Computed values

Task: estimate the r²SCAN+rVV10 result for ZrO2 in Pca21 (-1.6% uniaxial strain along [001]).
Answer: V/N 11.2 A^3/atom
Measurements on unstrained ZrO2 (Pca21) find a volume of 11.28 Å³/atom (diffraction).

Q: What does r²SCAN+rVV10 give for ZrPbO3 in P4mm (+1% (001) biaxial strain)?
A: The me* is 0.33 m₀.

Task: estimate the LAK result for α-quartz GeO2 in P3221 (remark: doubtful).
Answer: reciprocal of the direction-averaged inverse hole effective mass 4.883 m₀

Task: estimate the DFT-r2SCAN result for MoW2ZrN4 in P3m1.
Answer: V/N 10.6 A^3/atom

Q: What does DFT-r2SCAN give for Pb2MnTeO6 in I4/mmm?
A: The largest local spin magnetic moment μ_spin is 4.450 μB.

Q: What does DFT-PBE give for PdSr2O3 in Immm (under biaxial strain of +1.5% in the (100) plane, other dimensions fixed)?
A: The lowest Γ-point phonon frequency excluding acoustic modes (imaginary reported as negative) is -126.0 cm⁻¹.

Task: estimate the CHGNet 0.3.0 (machine-learned potential) result for Hg2CuTi-type CoMn2Ge (+0.5% axial strain in the [001] direction).
Answer: V/N 11.9 A^3/atom

Q: What does MACE-MPA-0 (machine-learned potential) give for SnZrSr2O6 in P4/mbm?
A: The V/N is 14.0 A^3/atom.

Q: What does r²SCAN+rVV10 give for NiPtAg4Li2 in R-3m (remark: doubtful: it includes the strain energy of another functional's geometry)?
A: The formation energy from the elements is -0.05 eV per atom.

Q: What does HSE06@PBE give for K2NaAlF6 in Fm-3m (-2.25% biaxial strain in the (111) plane)?
A: The calculated band-gap energy is 9.58 eV.

Q: What does GW (G0W0@PBE) give for GaIn2P2As in Imm2 (+1.5% (001) biaxial strain)?
A: The calculated band-gap energy is 0.66 eV.

Task: estimate the PBE0@PBE result for a sheet of WSTe (+0.5% in-plane biaxial strain).
Answer: calculated band-gap energy 2.28 eV

Task: estimate the DFT (LDA) result for SnPtCuAg in F-43m.
Answer: V/N 15.6 A^3/atom

Q: What does DFT-PBE give for AlAuCa2O4 in P4/mmm?
A: The average DOS within approximately ±0.2 eV of the Fermi level is 0.197 states/eV per atom.

Q: What does SevenNet-0 (machine-learned potential) give for Sn2CaSrO6 in P4/mmm?
A: The modulus of rigidity (Hill average) is 78.60 GPa, the Hill Young's modulus EH is 199.3 GPa, the elastic stiffness constant C11 is 271.9 GPa, the elastic stiffness constant C12 is 80.43 GPa, the elastic stiffness constant C13 is 77.04 GPa and the elastic stiffness constant C33 is 273.2 GPa.

Task: estimate the DFT-PBEsol result for Ni8GeSi7 in Pm (-3% (100) biaxial strain).
Answer: calculated band-gap energy 0.00 eV

Task: estimate the PBE+D2 result for AlN (-2% axial strain in the [0001] direction).
Answer: V/N 10.4 A^3/atom
In experiments on unstrained AlN (P63mc), the volume is 10.43 Å³/atom (diffraction).

Q: What does DFT-PBEsol give for Sn3SiGe5C9 in P31m (-1% (0001) biaxial strain)?
A: The reciprocal of the direction-averaged inverse hole effective mass is 0.389 m₀, the strain energy Es is 3.591 meV per atom and the half-trace of the in-plane stress tensor (compression negative) is -4.314 GPa.

Task: estimate the DFT-r2SCAN result for InAlPAs in R3m (under biaxial strain of +1.6% in the (11-20) plane, other dimensions fixed).
Answer: calculated minimum direct energy gap 1.252 eV

Task: estimate the vdW-DF-C09 result for AlScCu2O4 in P-3m1.
Answer: me* 0.57 m₀

Task: estimate the rSCAN result for Ga3RhLa in I4mm.
Answer: average DOS within approximately ±0.2 eV of the Fermi level 0.565 states/eV per atom

Q: What does PET-OMat-S (machine-learned potential) give for Si7Ge3Sn4 in Imm2 (+1.5% axial strain in the [010] direction)?
A: The strain energy Es is 1.699 meV per atom and the stress along the uniaxial loading direction (positive for tension) is 1.426 GPa.

Q: What does SevenNet-0 (machine-learned potential) give for HfGe2SiO8 in Pmmm (remark: without LO-TO splitting)?
A: The highest-frequency Γ mode without LO–TO splitting is 899 cm⁻¹.

Q: What does DFT-PBE give for TiNbMo2 in Imm2?
A: The a-axis lattice constant is 3.192 angstrom, the b-axis length is 4.474 angstrom, the c-axis length is 9.208 angstrom, the volumetric mass density is 8.402 g/cm3, the nearest-neighbor distance averaged over all atoms is 2.720 angstrom and the shortest Ti nearest-neighbour distance is 2.750 angstrom.